Computed values

According to PBE0@PBE, trigonal Ge₂As₂Te₅ (P3̄m1) (under uniaxial strain of +3% in the [112̄0] direction) (remark: doubtful: the step to a band edge, which was taken from another method's bands, may not hold here) has a computed smallest direct gap of 1.053 eV. According to HSE06@PBE, orthorhombic ordered Na₀.₂₅Rb₀.₇₅H (Pmmm) (under uniaxial strain of +1% in the [010] direction) has a computed smallest direct gap of 3.336 eV. At the HSE06@PBE level, orthorhombic Na₂TaNbO₆ (Pmm2) (under an applied pressure of 12 GPa) shows a computed smallest direct gap of 4.139 eV. Experimentally, unstrained TiO2 (anatase, I41/amd) has a smallest direct gap of 3.5 eV. According to LDA, TiO2-II (Pbcn) (+1% uniaxial strain along [001], other dimensions held) has a computed smallest direct gap of 2.584 eV. At the r2SCAN level, HfZrGe2O8 (Pmmm) shows a computed smallest direct gap of 1.829 eV. As measured, unstrained SnS2 (CdI2 type, P-3m1) has a smallest direct gap of 2.88 eV (single crystal, forbidden direct transitions, optical absorption). At the HSE06@PBE level, 2H-SnS2 (P-3m1) (-0.5% biaxial strain in the (0001) plane) shows a computed smallest direct gap of 2.688 eV. At the SCAN level, hexagonal HfC (hafnium carbide) (P6₃mc) shows a computed smallest direct gap of 1.132 eV. According to GLLB-SC, monoclinic ordered CdS₀.₈Se₀.₂ (Cm) has a computed smallest direct gap of 2.002 eV. At the r2SCAN0 level, trigonal InGa₂As₃ (P3m1) shows a computed smallest direct gap of 1.586 eV. According to HSE06, rhombohedral TlAsF₆ (thallium hexafluoroarsenate) (R3̄) has a computed smallest direct gap of 5.985 eV. At the LDA level, monoclinic GeSi₂N₄ (P2₁/m) shows a computed smallest direct gap of 3.582 eV. According to GW (G0W0@PBE), rhombohedral NaInS₂ (R3̄m) (+2.4% isotropic strain within the (0001) plane) has a computed smallest direct gap of 2.744 eV. According to LDA+U, monoclinic BaZr₂O₅ (C2/m) has a computed smallest direct gap of 3.316 eV. According to PBE, Li2BiAsF12 (P-1) (+1.6% biaxial strain in the (001) plane) has a computed smallest direct gap of 2.770 eV. As measured, Ga3AlN4 (alloy, P63mc) has a band gap of 3.95 eV (film, 106 nm, 300 K, spectroscopic ellipsometry). According to HSE06@PBE, Ga3AlN4 (Cm) (+1.2% uniaxial strain along [001]) has a computed smallest direct gap of 3.661 eV. At the PBE0@PBE level, rhombohedral Cs₂Cd₂Br₃Cl₃ (R3̄m) shows a computed smallest direct gap of 2.946 eV. At the HSE06@PBE level, LaLuAl2O6 (R32) shows a computed smallest direct gap of 7.391 eV. At the LDA level, huntite-type YSc₃B₄O₁₂ shows a computed smallest direct gap of 4.710 eV. According to LDA, a 2D sheet of ZrSe₂ (zirconium diselenide) has a computed smallest direct gap of 0.998 eV. According to PBEsol, a 2D sheet of SnSb₂Te₄ (isotropic in-plane strain of +2.4%) has a computed smallest direct gap of 0.808 eV. According to HSE06, monoclinic PtPdSe₂S₂ (P2₁/c) has a computed smallest direct gap of 1.583 eV. At the PBE level, a 2D sheet of GaS (gallium(II) sulfide) (isotropic in-plane strain of +3%) shows a computed smallest direct gap of 1.690 eV. According to WC, rhombohedral ordered InSe₀.₇₅S₀.₂₅ (R3m) (remark: doubtful: the gap is so narrow that the bands may be crossed or inverted) has a computed smallest direct gap of 0.097 eV. At the HSE06@PBE level, TaNbO5 (C2/m) (at 2 GPa) shows a computed smallest direct gap of 3.734 eV. At the PBEsol level, monoclinic ordered Hf₀.₂₅Ti₀.₇₅O₂ (P2) (+0.75% isotropic strain within the (001) plane) shows a computed smallest direct gap of 2.646 eV. At the LDA level, GeSi3O8 (C2) (-3% uniaxial strain along [001]) shows a computed smallest direct gap of 4.654 eV. When Li2SrTa2O7 (Cmcm) is measured, the optical gap is 3.9 eV (roughly, at an unstated temperature, by diffuse reflectance, on a powder). According to PBE, Ruddlesden–Popper Li₂SrTa₂O₇ (I4/mmm) has a computed smallest direct gap of 2.754 eV. According to GW (G0W0@PBE), rutile-type magnesium hydride has a computed smallest direct gap of 6.771 eV. When GaP (P63mc) is measured, the band gap is 2.19 eV (nanostructure, film, 10 K, photoluminescence excitation). At the HSE06 level, GaP (P63mc) (on the lattice of GaAs) shows a computed smallest direct gap of 1.431 eV. At the HSE06@PBE level, monoclinic ordered Ga₀.₅Al₀.₅N (Pm) shows a computed smallest direct gap of 4.295 eV. At the LDA level, trigonal ordered In₀.₂₅Ga₀.₇₅S (P3m1) shows a computed smallest direct gap of 1.265 eV. Measurements on unstrained LiBO2 (P21/c) find an optical gap of 7.56 eV (vacuum-UV transmission cutoff). According to HSE06@PBE, LiBO2 (P21/c) (-2.25% uniaxial strain along [001], other dimensions held) has a computed smallest direct gap of 7.582 eV.